{"formula": "L10 NiFe", "case": "pressurized to 10 GPa", "xc": "DFT-PBEsol", "volume [Å³ per atom]": 10.3, "expt.": "NiFe (P4/mmm) at ambient pressure: volume 11.49 Å³/atom (diffraction)"}
{"formula": "Mn", "sg": "I4/mmm", "xc": "DFT (r2SCAN)", "magnetic moment [μB per atom]": 0.00}